First-principles data

| compound | space group | case | method | remark | calculated lowest direct band-gap energy E_dir [eV] | measured |
|---|---|---|---|---|---|---|
| CSiO₄ | Fmmm | at 6 GPa | PBE | doubtful | 4.570 | - |
| CdZn₃S₂Se₂ | Cmm2 | +2.4% biaxial strain in (100), no Poisson relaxation | PBE | - | 0.937 | - |
| Mo₂Se₃Te | P3m1 | - | GW (G0W0 from LDA) | doubtful | 1.520 | Mo2Se3Te (alloy, P63/mmc): optical gap 1.42 eV (1 layer, photoluminescence peak) |
| β-quartz SiO₂ | - | (101̄0)-plane biaxial strain: +1.2% | BLYP | - | 5.846 | unstrained SiO2 (P42/mnm): optical gap 8.75 eV (single crystal, 290 K, optical absorption threshold) |
| cubic BaZrO₃ | - | (001)-plane biaxial strain: +3% | RPBE | - | 3.215 | unstrained BaZrO3 (cubic perovskite, Pm-3m): smallest direct gap 4.86 eV (UV-visible transmittance) |
| Sc2InGaSe6 | R3 | -2% biaxial strain in the (0001) plane | PBE | - | 0.409 | - |
| PbZrO2Se | P4/mmm | - | r2SCAN | - | 1.439 | - |
| BiBr | C2/m | - | PBEsol+D3(BJ) | - | 0.617 | - |
| Sr₃ZrTi₂O₉ | P3̄m1 | - | PBE | - | 2.489 | - |
| LaYTaNbO₈ | P2 | (001)-plane biaxial strain: +1.5% | GW (G0W0 from PBE) | - | 5.399 | - |
| InAlO₃ | R3c | - | MS2 | - | 2.717 | - |
| w-BN | P6₃mc | (0001)-plane biaxial strain: +1% | LDA | - | 8.146 | BN (hexagonal (h-BN), P63/mmc): smallest direct gap 6.4 eV (film, 300 K, photocurrent spectroscopy) |
| HgZnTe₂ | R3m | - | LAK | - | 0.311 | - |
| LiBiTeO₆ | Imma | - | HSE06@PBE | - | 1.711 | - |
| NaAgSe | P4/nmm | - | r²SCAN+rVV10 | - | 0.523 | - |
| Ga2AlInO6 | R3 | at 6 GPa | GLLB-SC | - | 5.225 | - |
| MgZnO₂ | C2 | uniaxially strained by +0.75% along [010] | PBEsol | - | 1.816 | MgZnO2 (alloy, P63mc): band gap 4.5 eV (film) |
| Cd₈SSe₄Te₃ | P3m1 | - | HSE06 | - | 0.815 | - |
| RbLi₆BiO₆ | R3̄m | - | PBE0@PBE | - | 3.718 | - |
| GaAlN₂ | P3m1 | - | HSE06 | - | 3.909 | - |
| AgCu₃OS | R3m | - | PBE+U+D3 | - | 0.987 | - |
| ZrCl4 | P2/c | -3.6% biaxial strain in the (001) plane, other dimensions held | LDA | - | 3.245 | - |
| MoSSe | - | two-dimensional structure, isotropic in-plane strain of +1% | PBE | - | 1.472 | - |
| Sr2GaTaO6 | C2/m | on the lattice of Sr2InTaO6 | WC | - | 3.402 | - |
| Pb₃Sn₂ZnS₆ | P4mm | - | LDA | - | 0.308 | - |
| 3C-SiC | - | +2% biaxial strain in (001), no Poisson relaxation | GW (G0W0 from LDA) | - | 5.577 | unstrained SiC (3C, F-43m): smallest direct gap 6.0 eV (298 K) |
| ZnSnF₆ | Pm | +2% biaxial strain in (100), no Poisson relaxation | HSE06@PBE | - | 3.986 | - |
| Ba₃SrTaNbS₉ | P3m1 | - | HSE06@PBE | - | 1.526 | - |
| Cd₂MgS₃ | P3m1 | - | LDA | - | 1.452 | - |
| Ga₂TeSe | P6̄m2 | - | HSE06@PBE | - | 0.675 | GaTe0.5Se0.5 (alloy, monoclinic, C2/m): band gap 1.8 eV (nanostructure, photoluminescence) |
| InAlN₂ | P3m1 | (0001)-plane biaxial strain: +1% | HSE06@PBE | - | 2.066 | Al0.5In0.5N (alloy, wurtzite, P63mc): optical gap 2.56 eV (film, sputtered on sapphire, degenerate n-type 10^20-10^21 cm-3, Burstein-Moss shifted) |
| In₂GaAl₃N₆ | Cm | - | PBE0@PBE | - | 3.304 | - |